How well do first-principles methods describe Na3Nd(BO3)2 (P21/c)?

Density
- calculated, DFT-r2SCAN: 3.74 g/cm³
- measured: 3.7 g/cm³ (monoclinic, single crystal)

Volume
- calculated, DFT-r2SCAN: 12.25 Å³/atom
- measured: 12.44 Å³/atom (diffraction)